Crystal, Symmetry, System, Theory, Remark, Result, experiment
Ag2ZnGeS2Se2, Fmm2, -, MGGAC, doubtful, hole mass (harmonic mean over directions) 0.447 m_e, -
r-BN, R3m, -, r²SCAN+rVV10, doubtful, lattice constant c 9.759 Å, "a = 2.504, c = 10.01 Å (r-BN)"
ordered BeSn0.5Ge0.5P0.5As1.5, P1, at 1.5 gigapascals, GLLB-SC, -, hole mass (harmonic mean over directions) 0.208 m_e, -
Ti3CoPd2Ge3, Amm2, -0.5% equibiaxial strain in (001), r2SCAN, -, lattice constant a 3.710 Å; lattice constant b 11.30 Å; lattice constant c 6.352 Å; density 7.894 g/cm³; mean distance to the nearest neighbour 2.472 Å; shortest distance from Ti to its first shell of neighbours 2.619 Å, -
Cs2UO4, Cmmm, -, SG4, -, calculated smallest direct gap 2.095 eV, -
MnFe2B4, Immm, -, r²SCAN+rVV10, -, net magnetic moment 0.8 μB per atom, -
D022 VAl3, -, sheared by +2.4% between the [100] and [001] axes, WC, -, density of states within about 0.2 eV of the Fermi level 0.250 states/eV per atom; mean Fermi velocity 1.992 10⁵ m/s, -
Pt2PdSe6, P-31m, "P-31m-type order, 67% pairs of dissimilar atoms", TPSS, -, density of states within about 0.4 eV of the Fermi level 0.300 states/eV per atom, -
Cd2Mg4Se3S3, P1, -, PET-OMAD-S (machine-learned potential), -, volume 25 Å³ per atom, -
Pb4CdS3Se2, I4mm, -, r2SCAN, -, formation energy -0.7 eV per atom, -
HfSn4Se10, P-3m1, -, EV93, -, hole mass (harmonic mean over directions) 0.325 m_e, -
Au2NiSn, P4/nmm, -, BEEF-vdW, -, density of states within about 0.2 eV of the Fermi level 0.576 states/eV per atom; shear modulus (Hill average) 8.19 GPa; Young's modulus (Hill average) 23.91 GPa; elastic constant C11 126.3 GPa; elastic constant C12 87.75 GPa; elastic constant C13 90.81 GPa, -
Ti2TlN, R3m, -, MACE-MPA-0 (machine-learned potential), without LO-TO splitting, highest zone-center phonon frequency 535 cm⁻¹, -
ordered CrCu2Al2.5In1.5, C2, -, PBEsol, -, density of states within about 0.4 eV of the Fermi level 0.434 states/eV per atom; spin polarisation near the Fermi level -17.40 %; largest spin moment on one atom 2.648 μB, -
Nb3Ir3Ge2Si, P-62m, -, PBEsol, -, density of states within about 0.2 eV of the Fermi level 0.920 states/eV per atom, -
ordered Cd0.5Hg0.5Se0.5Te0.5, Pmm2, +1% equibiaxial strain in (010), vdW-DF2, -, volume 37 Å³ per atom, -
Ni4Au3In3, P2/m, -, r2SCAN, -, mean distance from the Au site to its first shell of neighbours 2.795 Å, -
antiperovskite La3InN, Pm-3m, +3% equibiaxial strain in (001), PET-OMat-S (machine-learned potential), -, volume 28 Å³ per atom, unstrained La3InN (Pm-3m): volume 26.96 Å³/atom (diffraction)
HfWO4, P4/nmm, -, PET-OMat-S (machine-learned potential), -, volume 11 Å³ per atom, -
Ag5Pt5Sn2, Pmmm, -, SevenNet-0 (machine-learned potential), -, shear modulus (Hill average) 20.27 GPa; Young's modulus (Hill average) 57.58 GPa; Poisson's ratio (Hill average) 0.420; longitudinal speed of sound in a polycrystal 3.265 km/s; transverse speed of sound in a polycrystal 1.212 km/s; elastic Debye temperature 157.6 K, -
S, C2/c, -, r2SCAN, -, calculated smallest direct gap 2.067 eV, -
NbNi3, P63/mmc, -, SevenNet-l3i5 (machine-learned potential), -, lowest optical phonon at the zone centre (negative if imaginary) 78.64 cm⁻¹, -
NaAlGeSe4, I-4, -, PET-OMAD-S (machine-learned potential), -, elastic constant C44 18.51 GPa; Poisson's ratio (Hill average) 0.257; longitudinal speed of sound in a polycrystal 3.062 km/s; transverse speed of sound in a polycrystal 1.753 km/s; elastic Debye temperature 194.3 K, -
LaIrPtSi2, P4/nmm, -, PBEsol, -, elastic constant C33 255.8 GPa; elastic constant C44 93.09 GPa; Poisson's ratio (Hill average) 0.285; longitudinal speed of sound in a polycrystal 5.091 km/s; transverse speed of sound in a polycrystal 2.790 km/s; elastic Debye temperature 356.7 K, -
C22H32O4, P-1, -, r²SCAN+D3(BJ)-ATM, -, calculated smallest direct gap 3.098 eV, -
Mn2Pd4InAs, R-3m, -, PBEsol, -, transverse speed of sound in a polycrystal 1.698 km/s; elastic Debye temperature 231.3 K, -
GaAl4BSb6, P3m1, -, PET-OMAD-S (machine-learned potential), -, lowest optical phonon at the zone centre (negative if imaginary) 30.82 cm⁻¹, -
NbGe, Immm, -0.75% [100] uniaxial strain, PET-MAD-S 1.6 (machine-learned potential), -, "energy relative to the unstrained cell 0.251 meV/atom; uniaxial stress, positive in tension -0.600 GPa", -
TaW2, Fd-3m, -, r2SCAN, -, density of states within about 0.2 eV of the Fermi level 0.768 states/eV per atom; shear modulus (Hill average) 95.09 GPa; Young's modulus (Hill average) 255.5 GPa; elastic constant C11 366.1 GPa; elastic constant C12 224.8 GPa; elastic constant C44 116.0 GPa, -
Np2Pt2In, P4/mbm, -, MACE-MPA-0 (machine-learned potential), not the ground state, volume 23 Å³ per atom, -
Ti4CrPt3, P4/mmm, -, PET-OMat-S (machine-learned potential), -, formation energy -0.7 eV per atom, -
BaBF5, Pmn21, -, HSE06, -, lattice constant a 5.005 Å; lattice constant b 8.589 Å; lattice constant c 4.519 Å; density 4.156 g/cm³; mean distance to the nearest neighbour 1.770 Å; shortest distance from B to its first shell of neighbours 1.376 Å, -